Calculations on Zr₃Zn (space group Pmmn, orthorhombic) with hybrid DFT (HSE06) yield a calculated band gap of 0.00 eV.

With MS0, we obtain for CoPtSi4 (space group R-3m) a formation energy of -0.32 eV per atom.

Calculations on BeCsAs (space group P6̄m2, hexagonal) with DFT (r2SCAN) (remark: doubtful) yield a hole mass (harmonic mean over directions) of 0.376 m_e.

Calculations on NiCr₄AgTe₈ (space group F4̄3m, cubic) with PET-OMat-S (machine-learned potential) yield a formation energy of -0.19 eV per atom.

Calculations on B1 CdS (-0.5% biaxial strain parallel to (110)) with rVV10 yield a volume of 20.9 Å³ per atom. When unstrained CdS (F-43m) is measured, the volume is 24.81 Å³/atom (diffraction).

With DFT-PBEsol, we obtain for MgPt₇ (space group Fm3̄m, cubic) (remark: doubtful) a density of states within about 0.2 eV of the Fermi level of 1.014 states/eV per atom.

With PET-OMat-S (machine-learned potential), we obtain for Pt₂ZrO₆ (space group P3̄1m, trigonal) a shear modulus (Hill average) of 84.59 GPa, a Young's modulus (Hill average) of 222.0 GPa, an elastic constant C11 of 345.9 GPa, an elastic constant C12 of 169.5 GPa, an elastic constant C13 of 160.6 GPa and an elastic constant C33 of 195.6 GPa.

With DFT (r2SCAN), we obtain for Cu₃Pt₂ (space group R3̄m, rhombohedral) (-1.2% biaxial strain parallel to (0001)) a lowest optical phonon at the zone centre (negative if imaginary) of 44.36 cm⁻¹.

With PET-OMAD-S (machine-learned potential), we obtain for ordered PtSe₀.₇₅S₀.₂₅ (space group I4̄2m, tetragonal) a formation energy of -0.31 eV per atom.

With DFT (LDA), we obtain for In₂GeI₄ (space group C2/m, monoclinic) (constrained to the In₂SnI₄ lattice) a calculated band gap of 1.33 eV.

With r2SCAN+D3(BJ), we obtain for ordered In₀.₂Al₀.₈P (space group R3m, rhombohedral) (at a pressure of 4.5 GPa) a volume of 20.3 Å³ per atom.

Calculations on SrPb₂BaO₄ (space group P4/mmm, tetragonal) with hybrid DFT (HSE06) yield a hole mass (harmonic mean over directions) of 0.178 m_e.